tetragonal lithium metaborate, [001] axis strained uniaxially by -1%
functional: PBE+D3(BJ)
average volume per atom: 7.2 A^3/atom
experiment: unstrained LiBO2 (P21/c): volume = 9.26 Å³/atom (diffraction)

YSc2In3N6 in C2/m, +1% biaxial strain in the (010) plane
functional: DFT-PBEsol
average volume per atom: 12.5 A^3/atom

Pb3WS6 in Fm-3m
functional: DFT-r2SCAN
average volume per atom: 25.8 A^3/atom

ordered ZnS0.5Te0.5 in P6_3mc, ordered, space group P3m1, 50% unlike pairs
functional: PET-MAD-S 1.6 (machine-learned potential)
average volume per atom: 23.9 A^3/atom

niobium phosphide in I4_1md
functional: DFT-PBE
average volume per atom: 16.1 A^3/atom

NbGa3 in I4/mmm, at a pressure of 10 GPa
functional: MACE-MPA-0 (machine-learned potential)
average volume per atom: 14.8 A^3/atom
experiment: NbGa3 (I4/mmm) at ambient pressure: volume = 15.69 Å³/atom (diffraction)

FeRuCo2Ni2 in Pm, [010] axis strained uniaxially by +1%
functional: DFT-PBE
average volume per atom: 11.6 A^3/atom

niobium pentoxide in Pbam
functional: DFT-PBEsol
average volume per atom: 17.2 A^3/atom
experiment: Nb2O5 (C2/c): volume = 11.91 Å³/atom (diffraction)

Rb2Ni3S4 in Fmmm
functional: DFT-PBE
average volume per atom: 23.0 A^3/atom

TaW4Mo3 in Cmmm, [010] axis strained uniaxially by +1%
functional: DFT-PBEsol
average volume per atom: 15.9 A^3/atom

K3CoTi7O17 in Cm
functional: PBE+U
average volume per atom: 12.9 A^3/atom

body-centered tetragonal zinc oxide, at a pressure of 3 GPa
functional: DFT (LDA)
average volume per atom: 11.6 A^3/atom
experiment: ZnO (P63mc) at ambient pressure: volume = 11.90 Å³/atom (298 K, diffraction)

TiMo in R-3m, at a pressure of 6 GPa
functional: DFT-PBEsol
average volume per atom: 15.2 A^3/atom

cadmium pyroantimonate in C2/m
functional: DFT-PBEsol
average volume per atom: 16.1 A^3/atom

MnCoPdNi in Pmmm, (001) biaxial strain, ε = -1%
functional: DFT-PBEsol
average volume per atom: 11.8 A^3/atom

cubic strontium hafnate in Pm-3m
functional: DFT-PBE
average volume per atom: 14.4 A^3/atom

cubic rubidium lead bromide in Pm-3m
functional: DFT (LDA)
average volume per atom: 38.1 A^3/atom

La3MnBr3 in Pm-3m, spins alternating (110) planes
functional: DFT-PBE
average volume per atom: 32.5 A^3/atom

YO in F-43m, -2% biaxial strain in the (110) plane
functional: DFT-PBEsol
average volume per atom: 17.3 A^3/atom

FeCoB2 in Amm2, [100] axis strained uniaxially by +1%
functional: DFT-PBE
average volume per atom: 7.9 A^3/atom

WCr3O8 in Pm, (001) biaxial strain, ε = -1%
functional: DFT-PBE
average volume per atom: 11.1 A^3/atom

Si2CGe in R3m
functional: DFT-PBE
average volume per atom: 15.4 A^3/atom

In2Ga2AlAs5 in R3m, +1% uniaxial strain along [1-100]
functional: PET-MAD-S 1.6 (machine-learned potential)
average volume per atom: 25.2 A^3/atom

ordered AlSb0.5As0.5 in P-4m2
functional: DFT (LDA)
average volume per atom: 25.3 A^3/atom

RuCo6Ni in Pm, [001] axis strained uniaxially by -1.5%
functional: MACE-MPA-0 (machine-learned potential)
average volume per atom: 11.3 A^3/atom

Nb2CN in Imm2
functional: DFT-PBE
average volume per atom: 11.2 A^3/atom

GeSiN2O in Cm, [001] axis strained uniaxially by -2.4%
functional: DFT-PBEsol
average volume per atom: 12.6 A^3/atom

Hg3Bi in Fm-3m
functional: PET-OMat-S (machine-learned potential)
average volume per atom: 27.6 A^3/atom

h-boron nitride, (0001) biaxial strain, ε = -0.5%
functional: rev-vdW-DF2
average volume per atom: 8.8 A^3/atom
experiment: unstrained BN (P63/mmc): volume = 9.04 Å³/atom (diffraction)

Li3Hf2Ir3B in R3m
functional: PET-OMat-S (machine-learned potential)
average volume per atom: 13.9 A^3/atom

Nb3HfO8 in Cmmm
functional: MACE-MPA-0 (machine-learned potential)
average volume per atom: 12.4 A^3/atom

FeZn3C4 in Immm, at a pressure of 8 GPa
functional: DFT-PBE
average volume per atom: 9.7 A^3/atom